r2SCAN predicts that cubic FeO6Sr2V (Fm-3m, #225) has a formation energy of -2.7 eV per atom.

r2SCAN predicts that orthorhombic BiLiSr (Pnma, #62) has a density of 5.79 g/cm³, an energy above competing phases of -84 meV/atom and a cohesive energy of 2.89 eV/atom.

PBE gives NaAgF4 (I4/mcm) a volume of 14 Å³ per atom. As measured, it has a volume of 13.50 Å³/atom (diffraction).

r2SCAN predicts that hexagonal B3OsRe6 (P63mc, #186) has a density of 18.75 g/cm³, an energy above competing phases of 46 meV/atom, a cohesive energy of 7.40 eV/atom and a states at Fermi level of 0.39 per eV per atom.